## Al4PAs3 [R3m, no. 160], at 6 GPa
GW (G₀W₀@r2SCAN) results
calculated Eg (direct): 2.978 eV

## Cd4Hg3S6Se [R3m, no. 160], at 1 GPa
Stillinger-Weber (force field) results
atomic volume: 25 A^3/atom

## Ba3BSbO3 [P63/mmc]
PBEsol results
G_VRH: 28.09 GPa
Young's modulus (Voigt–Reuss–Hill average): 70.68 GPa
elastic constant C11: 102.7 GPa
elastic constant C12: 37.83 GPa
elastic constant C13: 26.73 GPa

## PdAg3Zn4 [P4/mmm]
HISS results
atomic volume: 15 A^3/atom

## PtAgCu2 [Cmmm, no. 65]
optB88-vdW results
electronic DOS in a window of about ±0.2 eV centered on the Fermi energy: 0.318 states/eV per atom
⟨vF⟩: 7.230 10⁵ m/s

## La4PAsBiSb [P2/m, no. 10]
r2SCAN results
atomic volume: 32 A^3/atom

## Ga2Se2Te [I41md, no. 109], -1% uniaxial strain along [001]
r2SCAN+SOC results
atomic volume: 29 A^3/atom
experiment: unstrained Ga2Se2Te (I41md): volume 28.26 Å³/atom (diffraction)

## Tb2O2S [P-3m1, no. 164]
PBEsol results
calculated electronic band gap: 0.0 eV

## monoclinic As2Se3 [P21/c, no. 14], +1.5% biaxial strain in the (010) plane
rVV10 results
E(ε) − E(0): 2.442 meV/atom
mean in-plane normal stress in the tension-positive convention: 0.960 GPa

## ZrW3B4 [Pmm2]
r2SCAN results
room-temperature resistivity: 23 μΩ·cm

## Ag5Pb [R32, no. 155]
EAM (force field) results
atomic volume: 19 A^3/atom

## SrPdAu4 [P-6m2, no. 187]
HSE06 results
lowest optical phonon frequency at Γ (imaginary shown as negative): 51.07 1/cm